Computed values

| Crystal | Symmetry | System | Theory | Remark | Result | observed |
|---|---|---|---|---|---|---|
| hexagonal AlInS3 | P63/mmc, No. 194 | - | r2SCAN meta-GGA | - | hole mass (harmonic mean over directions) 0.916 m_e | - |
| trigonal NiCrTe2 | P-3m1, No. 164 | - | r2SCAN meta-GGA | doubtful | net magnetic moment 0.59 μB per atom | - |
| hexagonal WSeTe | P-6m2, No. 187 | ε_biax = +3% in the (0001) plane | PET-OMat-S+D3(BJ) (machine-learned potential) | - | energy relative to the unstrained cell 22.92 meV/atom; mean in-plane stress, positive in tension 5.230 GPa | - |
| tetragonal NiPt2Fe | P4/mmm, No. 123 | - | r2SCAN meta-GGA | - | net magnetic moment 1.29 μB per atom | - |
| trigonal Nb4CNS2 | P-3m1, No. 164 | - | DFT (PBE) | - | volume 13.7 Å³ per atom | - |
| cubic MgCe | Pm-3m, No. 221 | +1.6% axial strain in the [001] direction | PET-OMat-S (machine-learned potential) | - | energy relative to the unstrained cell 0.274 meV/atom; uniaxial stress, positive in tension 0.204 GPa | - |
| 3R beta-In2Se3 | - | - | PET-OMat-S (machine-learned potential) | doubtful: it includes the strain energy of another functional's geometry | formation energy -0.47 eV per atom | In2Se3 (phase not stated): formation enthalpy -0.711 eV/atom (298 K) |
| trigonal LuScO3 | P3m1, No. 156 | - | DFT (PBEsol) | - | elastic constant C44 93.80 GPa; Poisson's ratio (Hill average) 0.394; longitudinal speed of sound in a polycrystal 5.385 km/s; transverse speed of sound in a polycrystal 2.255 km/s; elastic Debye temperature 335.9 K | - |
| rhombohedral GeSiCSn | R3m, No. 160 | - | vdW-DF-cx | - | density of states within about 0.2 eV of the Fermi level 0.360 states/eV per atom; mean Fermi velocity 8.322 10⁵ m/s | - |
| trigonal Al2AsBi | P3m1, No. 156 | - | PET-OMat-S (machine-learned potential) | without LO-TO splitting | highest zone-center phonon frequency 337 cm⁻¹ | - |
| monoclinic GeSi3 | Cm, No. 8 | -1% axial strain in the [001] direction | GFN1-xTB (tight binding) | - | volume 24.1 Å³ per atom | - |
| InSbSe3 | - | sheet, on the lattice of BiSbSe3 | DFT (PBEsol) | - | lowest optical phonon at the zone centre (negative if imaginary) 32.88 cm⁻¹ | - |
| 2H-WSe2 | P63/mmc | -1.6% biaxial strain in the (0001) plane | HSE06@PBE | - | computed band gap 1.29 eV | unstrained WSe2 (P63/mmc): band gap 1.25 eV (an indirect gap, at an unstated temperature) |
| rhombohedral AlGaO3 | R3m, No. 160 | ε_biax = -1.6% in the (11-20) plane | MACE-MPA-0 (machine-learned potential) | - | energy relative to the unstrained cell 4.977 meV/atom; mean in-plane stress, positive in tension -5.086 GPa | - |
| InAs | - | ε_biax = +2.4% in the (111) plane | GFN1-xTB (tight binding) | - | energy relative to the unstrained cell 7.618 meV/atom; mean in-plane stress, positive in tension 1.825 GPa | - |
| tetragonal Pt4Fe3Mn | I4/mmm, No. 139 | - | WC | not the ground state | density of states within about 0.2 eV of the Fermi level 0.901 states/eV per atom; spin polarisation near the Fermi level -42.90 %; largest spin moment on one atom 3.587 μB | - |
| Co | Fm-3m | - | SevenNet-l3i5 (machine-learned potential) | - | volume 10.9 Å³ per atom | volume 11.13 Å³/atom (291 K, diffraction) |
| tetragonal PdO | - | - | DFT (PBE) | - | formation energy -0.41 eV per atom | formation enthalpy -116.25 kJ/mol (298 K, EMF) |
| Cd2MgSe3 | P3m1 | +3% uniaxial strain along [1-100] | DFT (PBE) | - | mean electron effective mass 0.10 electron masses | - |
| Mn6NaZnN2 | P4/mmm | - | SevenNet-0 (machine-learned potential) | without LO-TO splitting | highest zone-center phonon frequency 646 cm⁻¹ | - |
| orthorhombic Ga2CaS4 | Cccm, No. 66 | -1.5% axial strain in the [100] direction | DFT (PBEsol) | - | longest distance from Ca to its first shell of neighbours 3.004 Å; mean transverse strain 0.354 % | - |
| hexagonal CO2 | P6222, No. 180 | - | HSE06@PBE | - | computed band gap 8.73 eV | - |
| rhombohedral BiSb3Se2Te4 | R3m, No. 160 | ε_biax = +3% in the (0001) plane, all other strains zero | PET-MAD-S 1.6+D3(BJ) (machine-learned potential) | - | energy relative to the unstrained cell 14.83 meV/atom; mean in-plane stress, positive in tension 2.371 GPa | - |
| SbGa3N4 | Pm | - | PET-MAD-S 1.6 (machine-learned potential) | - | shear modulus (Hill average) 50.66 GPa; Young's modulus (Hill average) 133.7 GPa; Poisson's ratio (Hill average) 0.320; longitudinal speed of sound in a polycrystal 5.538 km/s; transverse speed of sound in a polycrystal 2.852 km/s; elastic Debye temperature 405.4 K | - |
| monoclinic ZnMgO2 | Pm, No. 6 | ε_biax = -2% in the (010) plane | PET-OMat-S (machine-learned potential) | - | volume 12.1 Å³ per atom | - |
| rutile SnO2 | P42/mnm | +2.4% shear strain between [001] and [100] | GLLB-SC | - | computed smallest direct gap 3.016 eV | SnO2 (P42/mnm): band gap 3.7 eV (n-type) |
| triclinic Al3Sc2CuO8 | P1, No. 1 | - | MACE-MPA-0 (machine-learned potential) | doubtful | lowest optical phonon at the zone centre (negative if imaginary) 56.53 cm⁻¹ | - |
| orthorhombic Ti3ZrSi8 | Amm2, No. 38 | +1.6% axial strain in the [010] direction | DFT (PBEsol) | - | volume 14.6 Å³ per atom | - |
| monoclinic Cr3Nb2Hf3N8 | Pm, No. 6 | ε_biax = +1.5% in the (100) plane | CHGNet 0.3.0 (machine-learned potential) | - | energy relative to the unstrained cell 2.506 meV/atom; mean in-plane stress, positive in tension 2.415 GPa | - |
| monoclinic Ni4SiGe3 | Pm, No. 6 | +1% axial strain in the [010] direction | r2SCAN meta-GGA | - | longest distance from Ge to its first shell of neighbours 2.814 Å; mean transverse strain -0.354 % | - |
| orthorhombic NbPb2ScO6 | Pmm2, No. 25 | +1.6% strain along the [010] axis, no transverse cell relaxation | r2SCAN meta-GGA | - | computed band gap 2.74 eV | unstrained NbPb2ScO6 (alloy, Pm-3m): band gap 3.2 eV (optical absorption edge) |
| LaFeO3 | Pm-3m | - | DFT (PBEsol) | - | net magnetic moment 0.54 μB per atom | LaFeO3 (orthorhombic perovskite, Pnma): saturation moment per atom 0.0088 μB (single crystal, in a saturating field, weak ferromagnetic moment of canted antiferromagnet) |